HSE06+D3 run on half-Heusler MnNiSb (F-43m) finished: spin moment per Mn atom = 4.08 μ_B, spin moment per Ni atom = 0.10 μ_B; vs experiment: ordered moment 3.85 μB (for Mn, XMCD sum rules), ordered moment 0.19 μB (for Ni, at 15 K, by polarised neutron scattering)
vdW-DF2 run on titanium nitride TiN finished: incompressibility = 246 GPa; vs experiment: bulk modulus 292 GPa
RPBE run on TbIG (Tb3Fe5O12) (remark: 4f moments left out) finished: spin moment per Fe atom = 3.63 μ_B
revTPSS run on cubic FeGe finished: spin moment per Fe atom = 1.15 μ_B; vs experiment: ordered moment 1 μB (for Fe)
MS2 run on chalcopyrite ZnGeP2 finished: elastic stiffness c33 = 139 GPa, elastic stiffness c44 = 71.2 GPa, elastic stiffness c66 = 70.6 GPa
DFT (PBEsol) run on B1 PrAs finished: lattice parameter a = 6.002 Å; vs experiment: a = 6.01 Å (NaCl type, 298 K)
SCAN run on cubic perovskite KMnF3 (Pm-3m) finished: spin moment per Mn atom = 4.18 μ_B; vs experiment: ordered moment 5.1 μB (perovskite, for Mn, neutron diffraction)
PET-OMat, harmonic, on a structure that the potential relaxed and DFT didn't run on CoTiO3 (R-3) (remark: without LO-TO splitting) finished: ω_max(Γ) = 668 1/cm; vs experiment: highest zone-centre phonon 695 cm⁻¹ (powder, Raman spectroscopy)